In4Al3P7 in R3m by RS-DDH => calculated smallest direct gap 2.073 eV
Al2SiS in I-42d by PBE0 => calculated smallest direct gap 2.818 eV
Sr3GeO5 in P-43m, external pressure of 10 GPa by TPSSh => calculated smallest direct gap 3.675 eV
BeZnGe2As4 in I-42m by HISS => calculated smallest direct gap 1.032 eV
SrPb3Se4 in Cmmm, constrained to the SrPb3S4 lattice by RS-DDH => calculated smallest direct gap 0.734 eV
Mg2CdO3 in P-3m1, +1.6% biaxial strain in the (10-10) plane by DFT-HSE06 => calculated smallest direct gap 3.415 eV
1T-hafnium diselenide by AM05+SOC => calculated smallest direct gap 1.139 eV; vs lab value: smallest direct gap 2.02 eV (1T, reflectivity)
Nb2O5 in C2/m, +3% uniaxial strain along [001], other dimensions held by DFT-HSE06 => calculated smallest direct gap 4.150 eV; vs lab value: unstrained Nb2O5 (orthorhombic, Pbam): band gap 3.5 eV
SrCuTeF in P4/nmm, +2.4% strain along [100], no Poisson relaxation by DFT-r2SCAN => calculated smallest direct gap 1.693 eV
silicon carbide (SiC) in Imm2, (010) in-plane biaxial strain of +1.5% by GFN1-xTB (tight binding) => calculated smallest direct gap 1.844 eV; vs lab value: unstrained SiC (cubic, F-43m): smallest direct gap 6.0 eV (300 K)
Ra2ZrSnO6 in Fm-3m, (001) in-plane biaxial strain of +2% by DFT-HSE06 => calculated smallest direct gap 5.195 eV
InAl2NP2 in I-4m2, +2.25% shear, axes [100] and [001] by DFT-HSE06 => calculated smallest direct gap 1.057 eV
MgCd4Se2Te3 in R3m by DFT-r2SCAN => calculated smallest direct gap 0.828 eV
MgCdHg2Se4 in I-42m by DFT-HSE06 => calculated smallest direct gap 1.086 eV
wurtzite GaP in P63mc, +2.4% biaxial strain in the (10-10) plane by DFT-HSE06 => calculated smallest direct gap 2.135 eV; vs lab value: GaP (P63mc): band gap 2.19 eV (nanostructure, film, 10 K, photoluminescence excitation)
ordered Mg0.25Hg0.75S in C2/m by TM => calculated smallest direct gap 1.144 eV
WAlO4 in C2/m, -1% biaxial strain in the (001) plane by DFT (LDA) => calculated smallest direct gap 1.068 eV
CsSiS3 in P-1 by DFT-PBEsol => calculated smallest direct gap 2.403 eV
ordered Mg0.5Cd0.5Te in P-4m2, external pressure of 0.5 GPa by M05 => calculated smallest direct gap 3.424 eV
ordered Si0.5Ge0.5 in I2_12_12_1 by GW (G₀W₀@PBE) => calculated smallest direct gap 1.086 eV
YScIn2N4 in R-3m, external pressure of 10 GPa by DFT-HSE06 => calculated smallest direct gap 3.551 eV
LiTiRuAs in F-43m by DFT-HSE06 => calculated smallest direct gap 2.062 eV
TlNbOBr4 in C2 by RS-DDH => calculated smallest direct gap 2.471 eV
LuAlTa2O8 in P2/m by DFT-r2SCAN => calculated smallest direct gap 2.807 eV
indium tantalate (InTaO4) in C2/m, constrained to the InVO4 lattice by HSE03 => calculated smallest direct gap 5.287 eV
chalcopyrite MgSiP2 in I-42d, +0.75% shear strain between [100] and [001] by DSH => calculated smallest direct gap 2.199 eV; vs lab value: unstrained MgSiP2 (chalcopyrite, I-42d): band gap 2.34 eV (UV-vis-NIR transmittance)
Ca4GeSe5 in I4 by DFT-HSE06 => calculated smallest direct gap 2.958 eV, hole mass (harmonic mean over directions) 0.652 m_e
ordered CdSe0.6Te0.4 in R3m, uniaxial strain ε = +1.5% along [0001] by DFT-HSE06 => calculated smallest direct gap 0.917 eV, energy relative to the unstrained cell 1.278 meV/atom, uniaxial stress, positive in tension 0.878 GPa; vs lab value: CdSe0.6Te0.4 (hexagonal, P63mc): band gap 1.55 eV (film, optical absorption)
ordered Sc0.5Ga0.5N in R-3m by M05-2X => calculated smallest direct gap 7.496 eV
SrIn2I4 in C2/m, at 1 GPa by DFT-HSE06 => calculated smallest direct gap 3.051 eV
Cs2TiF4Cl2 in C2/m, (001) in-plane biaxial strain of +1.6% by DSH => calculated smallest direct gap 8.218 eV
MgCd2ZnO4 in Imma by evGW0@r2SCAN => calculated smallest direct gap 1.896 eV